Simulation summary

monoclinic FeCH3PO3·H2O (P21, no. 4) by r2SCAN+rVV10 -> mean phonon frequency (Fe) 198 cm-1, mean phonon frequency (H) 1621 cm-1, mean phonon frequency (C) 700 cm-1, mean phonon frequency (P) 603 cm-1, mean phonon frequency (O) 465 cm-1
h-tungstia (P6/mmm, no. 191) by HSE06 + spin-orbit coupling -> undoped Seebeck coefficient (a, 900 K) -705 μV/K, undoped Seebeck coefficient (c, 900 K) -720 μV/K
ThSi2-type yttrium disilicide (I41/amd, no. 141), Y 3d5/2 core level by HSE -> binding energy from the Fermi level 155.46 eV
monoclinic CsCoF3 (C2/m, no. 12) by r2SCAN+U -> volume 16.7 Å³ per atom [expt.: CsCoF3 (R-3m): volume 16.69 Å³/atom (diffraction)]
tetragonal MgZn2MnS4 (I-42m, no. 121) by r2SCAN and HSE06 -> elastic constant (C11) 87.9 GPa, elastic constant (C12) 58.8 GPa, elastic constant (C13) 58.9 GPa, elastic constant (C33) 93.4 GPa, elastic constant (C44) 34.8 GPa, elastic constant (C66) 38.3 GPa
cubic Ni2Sc2O7 (Fd-3m, no. 227) by r2SCAN+U -> specific heat at 300 K 0.617 J/(g K)
AgZnFeF6 (P-31c), at 300 K by r2SCAN+U -> median free path (heat carriers) 6.1 nm, median speed (heat carriers) 1.8 km/s, median lifetime (heat carriers) 3.4 ps
InAsSe3 (C2/m) by HSE06 + spin-orbit coupling -> undoped Seebeck coefficient with scattering by density of states (600 K) -653 μV/K, undoped Seebeck coefficient with scattering by density of states (900 K) -440 μV/K
BaSrMgAsP (Cmc21), electrons by HSE06 + spin-orbit coupling -> highest power factor over relaxation time (300 K) 3.6 ×10¹⁰ W/(m K² s), highest power factor over relaxation time (600 K) 12 ×10¹⁰ W/(m K² s), highest power factor over relaxation time (900 K) 25 ×10¹⁰ W/(m K² s)
monoclinic Th2Re2Si2C (C2/m, no. 12) by HSE06 + spin-orbit coupling -> undoped conductivity over relaxation time (third, 300 K) 31 ×10¹⁸ per Ω m s, undoped conductivity over relaxation time (third, 600 K) 33 ×10¹⁸ per Ω m s, undoped conductivity over relaxation time (third, 900 K) 36 ×10¹⁸ per Ω m s
triclinic CaS2O7 (calcium disulfate) (P-1, no. 2) by r²SCAN -> static permittivity 4.4
MgZn2S3 (Cmc21) by r²SCAN -> mean longitudinal polar phonon 45 meV